Calculations on PdMnGe (space group P-62m) (spin-unpolarized) with PBE yield an average volume per atom of 14 Å^3/atom. In the lab, PdMnGe (P-62m) shows a volume of 15.17 Å³/atom (diffraction).
Calculations on ordered Sn0.75Si0.25C (space group P-43m) (+1.5% biaxial strain parallel to (001)) with PBE yield an average volume per atom of 15 Å^3/atom.
Calculations on lithium iron(III) pyrophosphate (space group P21) (+1.5% biaxial strain parallel to (001)) with CHGNet 0.3.0 (machine-learned potential) yield an average volume per atom of 13 Å^3/atom. Measurements on unstrained LiFeP2O7 (P21) find a volume of 11.60 Å³/atom (diffraction).
Calculations on ZrSnS4 (space group P-3m1) with PBE+D3(BJ) yield an average volume per atom of 22 Å^3/atom.